Calculated properties

- monoclinic ordered Sn0.25Ge0.25Si0.5O2 (space group P2/m), -1.2% biaxial strain in the (001) plane: PBE E(ε) − E(0) 3.485 meV/atom, avg. in-plane stress (+ = tension) -4.689 GPa
- fluorite-type BaF2: PBE (remark: doubtful) volume 20.2 A^3/atom [observed: volume 19.86 Å³/atom (diffraction)]
- hexagonal GaBNP (space group P-6m2), -1.2% biaxial strain in the (0001) plane: PBE+D3(BJ) volume 14.5 A^3/atom
- orthorhombic ordered Hf0.5Ti0.5Ge (space group Pmma): PET-OMat-S (machine-learned potential) ΔHf -0.46 eV per atom
- novgorodovaite (CaCH2O3Cl), -1% biaxial strain in the (001) plane: LDA calculated minimum direct band gap 3.539 eV
- orthorhombic Sr2BiTaO6 (space group Amm2): r2SCAN (remark: doubtful) hole conductivity effective mass (directional harmonic mean) 1.738 m_0
- ErNbO4 (space group I-4m2), +1.5% biaxial strain in the (001) plane: SevenNet-0 (machine-learned potential) volume 15.1 A^3/atom
- beta-Li3PO4, +1.5% biaxial strain in the (100) plane, other dimensions held: HSE06@PBE calculated minimum direct band gap 7.576 eV [observed: unstrained Li3PO4 (Pnma): optical gap 8.16 eV (single crystal, 293 K, optical absorption edge at K = 100 cm-1)]
- rhombohedral InBN2 (space group R3m): TPSS electron effective mass 0.14 m_0
- tetragonal Ga2S2Te (space group I4/mmm): PBE volume 20.2 A^3/atom
- Mg3ZnO4 (space group Pmmm), -3% uniaxial strain along [100]: HSE06@PBE calculated E_gap 5.08 eV
- trigonal ReSSe (space group P3m1): PBE+D3(BJ) density 9.186 g/cm3, mean nearest-neighbour (NN) spacing 2.449 angstrom, unit-cell parameter a 3.158 angstrom, c-axis length 24.89 angstrom, average of the 6 shortest interatomic distances from the Re site 2.469 angstrom
- trigonal Se (space group P3_121), +3% biaxial strain in the (0001) plane, other dimensions held: r2SCAN+rVV10 lowest zone-center optical phonon frequency (negative if imaginary) 97.27 1/cm
- BiSb3S6, 2D slab: MACE-MPA-0 (machine-learned potential) (remark: doubtful: it relaxed to a cell whose proportions differ from the given one's by over 8%) ΔHf -0.27 eV per atom
- tetragonal Sr2TiCrO6 (space group P4/mmm): MACE-MPA-0 (machine-learned potential) (remark: without LO-TO splitting) top zone-centre optical mode 597 1/cm
- rhombohedral ordered HfGe0.5Sn0.5 (space group R3m): PBEsol density 10.64 g/cm3, mean nearest-neighbour (NN) spacing 2.743 angstrom, unit-cell parameter a 3.563 angstrom, c-axis length 23.34 angstrom, average of the 4 shortest interatomic distances from the Hf site 2.750 angstrom
- rhombohedral HfSnO4 (space group R-3m): LAK calculated E_gap 3.18 eV
- alpha-Si3N4 (space group P31c): PBE (remark: doubtful) hole conductivity effective mass (directional harmonic mean) 1.415 m_0
- hexagonal SnTiO2 (space group P-6): SevenNet-l3i5 (machine-learned potential) ΔHf -1.77 eV per atom
- trigonal La2YTi3O9 (space group P-3m1), at 8 GPa: LDA density of electronic states g(E) within roughly 0.4 eV on either side of the Fermi level 0.378 states/eV per atom
- CsCl-type YRh, -0.75% uniaxial strain along [001]: PBEsol density 8.239 g/cm3, mean nearest-neighbour (NN) spacing 2.928 angstrom, shortest center-to-vertex distance in the Y coordination polyhedron 2.928 angstrom, longest Y–neighbour distance in the first coordination sphere 2.928 angstrom, average strain perpendicular to the loading direction 0.363 %
- tetragonal Co4Al3Fe (space group P4/mmm): EAM (force field) (remark: without LO-TO splitting) top zone-centre optical mode 360 1/cm
- SiGe (space group I-4m2): r2SCAN volume 16.9 A^3/atom
- trigonal ordered CuGa0.5Al0.5O2 (space group P-3m1): PBE lowest zone-center optical phonon frequency (negative if imaginary) 60.99 1/cm, average ε∞ 5.643
- trigonal HfVCrN3 (space group P3m1), at 4.5 GPa: MACE-MPA-0 (machine-learned potential) volume 9.4 A^3/atom
- rhombohedral YSc2In2N5 (space group R-3m), R-3m order with 25% unlike pairs: PBEsol volume 12.3 A^3/atom
- ZnSn3O4, 2D slab, on the lattice of CdSn3O4: HSE06 calculated E_gap 3.39 eV
- orthorhombic IrPtO4 (space group Cmmm): vdW-DF ΔHf -0.77 eV per atom
- Zn3In2GeO8 (space group Cm): PBEsol ΔHf -1.61 eV per atom
- BaAl2HfO6 (space group R32): MACE-MPA-0 (machine-learned potential) (remark: without LO-TO splitting) top zone-centre optical mode 739 1/cm
- monoclinic Ge2BiSb3Te8 (space group Pm): PBEsol volume 29.5 A^3/atom
- orthorhombic Ni3Cu3Sn2 (space group Pmm2): PBE density of electronic states g(E) within roughly 0.2 eV on either side of the Fermi level 0.547 states/eV per atom